DFT results

| crystal | symmetry | method | bulk modulus [GPa] | elastic shear modulus [GPa] | modulus of elasticity [GPa] | measured |
|---|---|---|---|---|---|---|
| chalcopyrite CuGaS2 | I-42d | r²SCAN | 86 | 39 | 102.6 | bulk modulus = 96 GPa |
| Li3LaAs2 | P-3m1 | r²SCAN | 54 | 42 | 100.5 | - |